DFT results

* Mn-Cd-Al compound MnCdAl₂ [I4/mmm]: DFT (LDA) net magnetization 0.0 μB/atom
* Ca-Zn compound CaZn [Pm3̄m]: mBEEF formation energy -0.2 eV/atom
* LaLuAsBi [R3m], biaxially strained by +1.5% in the (0001) plane: DFT-PBEsol volume 29 Å3/atom
* CaCd2P2 [P-3m1], -2% biaxial strain in the (0001) plane: DFT-PBEsol unit-cell edge length a 4.167 Å, cell length c 7.030 Å, ρ 5.134 g/cm^3, mean distance to the closest neighbouring atom 2.639 Å, distance from cadmium to the closest atom in its first coordination shell 2.566 Å, largest Cd–ligand distance in the first coordination shell 3.068 Å [observed: unstrained CaCd2P2 (CaAl2Si2 type, P-3m1): density = 4.87 g/cm³ (X-ray density, X-ray diffraction); unstrained CaCd2P2 (P-3m1): a = 4.277, c = 7.031 Å (diffraction)]